Calculated properties

HSE06+D3 run on titanium trisulfide (TiS₃) (P2₁/m) finished: cell volume per atom = 18.4 Å³ per atom [measured: volume = 18.12 Å³/atom (293 K, diffraction)]
PET-OMAD-S (machine-learned potential) run on TaV3C4 (Pm-3m) finished: cell volume per atom = 9.4 Å³ per atom
r2SCAN run on PbB₂ZrS₅O (P1) finished: cell volume per atom = 20.5 Å³ per atom
HSE06 run on Sr₃PtO₄ (I4/mmm), cell parameters taken from Ba₃PtO₄ (remark: without LO-TO splitting) finished: highest optical phonon frequency at Γ = 582 cm^-1
r2SCAN run on TiPt6Pd (P4/mmm), at 5 GPa finished: DOS within ~0.2 eV of EF = 0.843 states/eV per atom
PBEsol run on Pb₆HfO₈ (Fm3̄m) (remark: without LO-TO splitting) finished: highest optical phonon frequency at Γ = 545 cm^-1
PBEsol run on Au₂HgSiS₂Se₂ (Fmm2) finished: E_f = -0.16 eV/atom
r2SCAN run on Nb2Au (I4/mcm) finished: cell volume per atom = 18.4 Å³ per atom
r2SCAN+D3(BJ)-ATM run on MgGa2SiN4 (I-42m) finished: lowest optical phonon frequency at Γ (imaginary shown as negative) = 213.2 cm^-1, average high-frequency dielectric constant = 4.766, long-wavelength index of refraction (isotropic average) = 2.183, ne − no = 0.017
PBEsol+SOC run on LiLu₂O₃H (Immm) finished: average electron effective mass = 0.40 m_0
PBEsol run on TiIrCu (Cmcm) finished: lattice constant a = 2.973 Å, unit-cell parameter b = 13.12 Å, c-axis length = 4.225 Å, theoretical density = 12.24 g/cm³, average nearest-neighbor distance = 2.597 Å, minimum first-shell distance around Cu = 2.595 Å
vdW-DF2 run on BeHg₄Se₅ (I4̄), +2% equibiaxial strain in (001) finished: cell volume per atom = 30.5 Å³ per atom
rev-vdW-DF2 run on L12 TaIr₃ (Pm3̄m) finished: cell volume per atom = 14.8 Å³ per atom [measured: volume = 14.67 Å³/atom (diffraction)]
MS2 run on Ag₃AsSe₄ (P4̄3m) (remark: doubtful) finished: DOS within ~0.2 eV of EF = 0.400 states/eV per atom
r2SCAN run on HfTiC (Fmmm) finished: cell volume per atom = 13.1 Å³ per atom
PBEsol run on Ag₂ZnTiTe₄ (I4̄) (remark: without LO-TO splitting) finished: highest optical phonon frequency at Γ = 273 cm^-1